Calculated properties

LAK predicts that a 2D sheet of rhombohedral ScFeCl6 (scandium iron chloride) (R3) (1L nanosheet) has a calculated energy band gap of 1.87 eV.
r2SCAN+rVV10 gives a 2D sheet of trigonal Ge2S5Sb2 (P-3m1) (1L nanosheet) a calculated energy band gap of 0.75 eV.
Experiment gives Mg0.5Zn0.5O (alloy, P63mc) a band gap of 4.5 eV (film). HSE06 predicts that the (11-20) face of trigonal ordered Mg0.5Zn0.5O (P3m1) (9.8 Å slab) has a calculated energy band gap of 3.77 eV.
HSE06@PBE gives tetragonal K2NaCl3 (potassium sodium chloride) (I4/mmm) a calculated energy band gap of 6.11 eV.
LDA gives the (010) surface of HfZrO4 (Pc) (5.0 Å film) a calculated energy band gap of 3.47 eV.
HSE06 gives monoclinic Cd2MgS3TeZn (Pm) a calculated energy band gap of 2.17 eV.
HSE03 predicts that orthorhombic Br3Cl3Rb2Te (Fmm2) has a calculated energy band gap of 2.39 eV.
HSE06 predicts that monoclinic Na3In2CoO6 (sodium indium cobalt oxide) (C2/m) has a calculated energy band gap of 4.18 eV.
r2SCAN gives a film, in (010) orientation, of CoNiSi2 (cobalt nickel silicide) (~12 Å thick, indexed on the ordered crystal's axes, outermost Co replaced by Ru) a calculated energy band gap of 0.00 eV.
PBE predicts that a (001) film of VNi2 (about 8 Å thick, with Pt for the outermost Ni) has a calculated energy band gap of 0.00 eV.
HSE06 gives orthorhombic AlAsIn3P2Sb (Ima2) a calculated energy band gap of 0.89 eV.
r2SCAN predicts that orthorhombic CSi2 (Imma) has a calculated energy band gap of 0.00 eV.